CuV2O6 (space group C2/c) was studied in HSE06, where its E_form equals -2.02 eV atom⁻¹.

ThGeSe3 (space group P21/m) was studied in r2SCAN+D4, where its E_form equals -1.20 eV atom⁻¹.

Within vdW-DF-cx, Rb3Rh2I9 (space group P63/m, No. 176) is found to have an E_form of -0.79 eV atom⁻¹.

Within r²SCAN, Ru4GaGe3 (space group Im-3m, No. 229) is found to have an E_form of -0.27 eV atom⁻¹.

Within r²SCAN, Sc2Hf5NbN8 (space group I4/mmm) is found to have an E_form of -1.92 eV atom⁻¹.

K2MgGe (space group P21/m) (no spin) was studied in r²SCAN, where its E_form equals -0.15 eV atom⁻¹.

KBaVO4 (space group Pnma, No. 62) was studied in r²SCAN, where its E_form equals -2.88 eV atom⁻¹.

Y3RuTe2 (space group C2/m, No. 12) was studied in r²SCAN, where its E_form equals -1.10 eV atom⁻¹.

Within HSE06, NaSnOF3 (space group P21/c) is found to have an E_form of -2.46 eV atom⁻¹.

WMo2Te6 (space group Cmcm) was studied in optB86b-vdW, where its E_form equals -0.19 eV atom⁻¹.

Within HSE06, Sn2GeO4 (space group P21/c, No. 14) is found to have an E_form of -1.40 eV atom⁻¹.

Within r2SCAN+U, CePO4 (space group P21/c, No. 14) is found to have an E_form of -3.37 eV atom⁻¹. In the lab, it shows a formation enthalpy of -1964 kJ/mol (powder, 298 K, oxide melt solution calorimetry).

Within HSEsol, zincblende MgTe is found to have an E_form of -1.01 eV atom⁻¹. When MgTe (wurtzite, P63mc) is measured, the formation enthalpy is -209.2 kJ/mol, or -1.084 eV/atom (298 K).

Li2Co3Al4 (space group I4/mmm, No. 139) was studied in r²SCAN, where its E_form equals -0.38 eV atom⁻¹.

Os2AlSi (space group Fm-3m, No. 225) was studied in r²SCAN, where its E_form equals -0.44 eV atom⁻¹.

Ca3PbSnAs2Se2 (space group P-3m1, No. 164) was studied in r2SCAN+rVV10, where its E_form equals -1.39 eV atom⁻¹.

Tl3Hf2Zr4N4 (space group P-6m2) was studied in r²SCAN, where its E_form equals -1.22 eV atom⁻¹.

Li3NiFeSc3O8 (space group P2, No. 3) was studied in r2SCAN+U, where its E_form equals -2.81 eV atom⁻¹.

Within r²SCAN, Sc4ZrN4 (space group I4/m, No. 87) is found to have an E_form of -1.89 eV atom⁻¹.

Within r²SCAN, Nb4SeS (space group P4mm) is found to have an E_form of -0.69 eV atom⁻¹.

Within r2SCAN+rVV10, GdBi17Sb6TeSe35 (space group Pm, No. 6) is found to have an E_form of -0.44 eV atom⁻¹.

Within r²SCAN, YFeGe2 (space group P21/m, No. 11) is found to have an E_form of -0.47 eV atom⁻¹.

Within r2SCAN+U, Ra2NiPtO6 (space group P-3m1, No. 164) is found to have an E_form of -1.79 eV atom⁻¹.

IrIn3 (space group P42/mnm) was studied in r²SCAN, where its E_form equals -0.27 eV atom⁻¹.